Computed values

formula, symmetry, system, method, remark, theoretical least direct gap [eV], measured
Cs2AgBiBr6 double perovskite, -, on the r2SCAN+rVV10 structure, HSE06 hybrid DFT, -, 3.20, "Cs2AgBiBr6 (Fm-3m): smallest direct gap 2.5 eV (film, optical absorption)"
Ag2MoO4, Fd-3m, -, HSE06+D3, D3 may have made this false, 3.66, "optical gap 3.38 eV (the highest of five samples, the lowest being 3.30 eV, at an unstated temperature, by diffuse reflectance, on a powder)"
CsTmZnTe3, Cmcm, -, HSEsol, 4f levels left out, 2.03, -
3R-AgGaO2, -, -, vdW-DF-cx, -, 1.82, AgGaO2 (Pna21): band gap 2.2 eV (powder)
Cs2AgVS4, Fddd, -, PBE0, -, 3.38, -
Cs2 Hg1 Se2, Pbam, on the r2SCAN+rVV10 structure, LC-ωPBE, -, 7.65, "band gap 2.9 eV (powder, diffuse reflectance)"
LiSrAl3N4, P-1, on the r2SCAN structure, B3LYP, -, 4.87, -
pyrite FeS2, -, on the r2SCAN structure, CAM-B3LYP, -, 5.42, -
skutterudite RhAs3, -, -, r²SCAN0, -, 0.81, -
rocksalt BaS, Fm-3m, on the r2SCAN+rVV10 structure, mBJ, -, 3.34, "smallest direct gap 3.94 eV (NaCl type, single crystal, 2 K, direct gap at X point)"
alpha-B6O, -, -, HSE06 hybrid DFT, -, 2.84, -
alpha′-Ga2S3, Cc, -, PBE0, -, 3.62, "optical gap 3.44 eV (α, monoclinic)"
Li2BeF4, R-3, -, optB86b-vdW, -, 7.67, -
alpha-GaTe, -, on the r2SCAN+rVV10 structure, PBE0, -, 2.32, "band gap 1.8 eV (monoclinic, direct)"
LiInS2, Pna21, on the r2SCAN structure, HSE06 hybrid DFT, -, 3.32, "band gap 3.57 eV (orthorhombic, direct)"
Ho1 O4 P1, I4_1/amd, -, B3LYP, 4f levels left out, 8.20, -